DFT results

| compound | space group | system | measured | theory | remark | result |
|---|---|---|---|---|---|---|
| Ba2Ag6SnPb | Amm2 | - | - | optB88-vdW | - | density of states within about 0.4 eV of the Fermi level 0.456 states/eV per atom |
| Sn2Sc2Te5 | P-3m1 | - | - | SOGGA | doubtful: it includes the strain energy of another functional's geometry | energy of formation -0.72 eV per atom |
| BaYSe₂F | P4/mmm | - | - | rev-vdW-DF2 | - | volume 27.4 Å³ per atom |
| Cd6Se4TeS | Cm | - | - | PET-OMat-S (machine-learned potential) | - | lowest optical phonon at the zone centre (negative if imaginary) 28.02 cm⁻¹ |
| RuB2 | Pmmn | -0.5% biaxial strain in the (010) plane | unstrained RuB2 (Pmmn): electron–phonon coupling constant = 0.37 (polycrystal, by McMillan's formula, McMillan formula) | DFT-r2SCAN | - | electron-phonon coupling constant λ 0.390; electrons' mean free path at 300 K 9.180 nm |
| Z-phase NbCrN | - | +4.5% shear, axes [100] and [001] | - | DFT-r2SCAN | without LO-TO splitting | top optical phonon 577 cm⁻¹ |
| SiGe₃N₄ | Pm | - | - | PET-OMat-S (machine-learned potential) | - | shear modulus (Hill average) 74.17 GPa; Young's modulus (Hill average) 184.8 GPa; highest zone-centre vibration of the computed cell 888.5 cm⁻¹; energy of mixing from SiN and GeN in the Pnnm structure 5.048 meV/atom; Poisson's ratio (Hill average) 0.246; longitudinal speed of sound in a polycrystal 7.097 km/s |
| Sc₅Al₂N₇ | R-3m | +0.5% isotropic strain within the (0001) plane | - | DFT-r2SCAN | - | calculated smallest direct gap 1.738 eV |